Benchmark for Tl2TeCl6 (Fm-3m)

### Lattice constant a
| source | value | notes |
|---|---|---|
| expt. | 10.13 Å | K2PtCl6 type (J1_1) |
| expt. | 10.11 Å | K2PtCl6 type |
| LDA | 9.708 Å | calculated |

### Volume
| source | value | notes |
|---|---|---|
| expt. | 28.68 Å³/atom | diffraction |
| PET-OMat-S (machine-learned potential) | 31.14 Å³/atom | calculated |
| r²SCAN+rVV10 | 27.8 Å³/atom | calculated |
| HSEsol | 28.06 Å³/atom | calculated |
| SevenNet-0 (machine-learned potential) | 31.13 Å³/atom | calculated |
| LDA | 25.42 Å³/atom | calculated |
| MACE-MPA-0 (machine-learned potential) | 31.17 Å³/atom | calculated |
| PBEsol | 28.02 Å³/atom | calculated |
| PBE | 31.2 Å³/atom | calculated |
| PET-MAD-S 1.6 (machine-learned potential) | 28.91 Å³/atom | calculated |
| r2SCAN | 29.06 Å³/atom | calculated |